Simulation summary

compound; space group; system; theory; remark; result; experiment
α-WO3; P4/nmm, no. 129; biaxially strained by -4.5% in the (110) plane; HSE06@PBE; -; calculated minimum vertical band gap 2.250 eV; unstrained WO3 (P21/c): smallest direct gap 3.5 eV (direct optical gap, photoelectrochemical)
HgZnTe2; R3m; -; PET-MAD-S 1.6 (machine-learned potential); -; "modulus of rigidity (Hill average) 17.52 GPa; Young's modulus (Voigt–Reuss–Hill average) 46.23 GPa; elastic stiffness c11 67.35 GPa; elastic stiffness c12 29.26 GPa; elastic stiffness c13 27.51 GPa; elastic stiffness c33 81.70 GPa"; -
Pb2Ru3Se2; R-3m, no. 166; -; MACE-MPA-0 (machine-learned potential); -; mean atomic volume 20.4 Å³/atom; -
aktashite (Hg3Cu6As4S12); -; -; r²SCAN0; -; calculated minimum vertical band gap 2.171 eV; -
SnTiSr2O6; P4/m, no. 83; -; RPBE; -; calculated minimum vertical band gap 3.027 eV; -
ZnSnO2; P4mm; at 2 GPa; SevenNet-l3i5+D3(BJ) (machine-learned potential); -; "elastic stiffness c11 100.6 GPa; elastic stiffness c12 77.64 GPa; elastic stiffness c13 22.59 GPa; elastic stiffness c33 40.74 GPa; elastic stiffness c44 -1.82 GPa"; -
ordered Sn0.5Ge0.25Si0.25O2; Pmmm, no. 47; -; vdW-DF-C09; doubtful: it includes the strain energy of another functional's geometry; formation energy from the elements -1.84 eV atom⁻¹; -
CrCdSr3O6; R-3c, no. 167; -; PBE+U; -; largest atomic spin magnetic moment 2.030 Bohr magnetons; -
α-CsSnI3; Pm-3m; -0.8% uniaxial strain along [001]; DFT-PBEsol; -; mean atomic volume 46.4 Å³/atom; unstrained CsSnI3 (Pnma): volume 43.59 Å³/atom (300 K, diffraction)
Cd2GeSiN4; P21; -; PET-OMAD-S (machine-learned potential); without LO-TO splitting; highest phonon wavenumber at q = 0 (without LO–TO splitting) 892 cm^-1; -
K5ClBr4; I4/mmm; -; SevenNet-l3i5 (machine-learned potential); -; "elastic stiffness c44 5.17 GPa; Poisson's ratio (Voigt–Reuss–Hill average) 0.277; polycrystalline longitudinal sound velocity 3.063 km s⁻¹; polycrystalline transverse sound velocity 1.703 km s⁻¹; Debye temperature derived from elastic moduli 169.7 K"; KCl0.2Br0.8 (alloy, Fm-3m): Debye temperature 179 K (single crystal, from elastic constants)
Ge2SbGaTe5; P3m1, no. 156; (0001) in-plane biaxial strain of +1%, no out-of-plane cell relaxation; WC; -; calculated band gap 0.00 eV; -